First-principles data

Compound  Symmetry  System  Method  V/N [Å^3/atom]  experimental value
BiAuLi2  F-43m  pressurized to 2.5 GPa  DFT-PBEsol  18.0  BiAuLi2 (F-43m) at ambient pressure: volume = 18.38 Å³/atom (diffraction)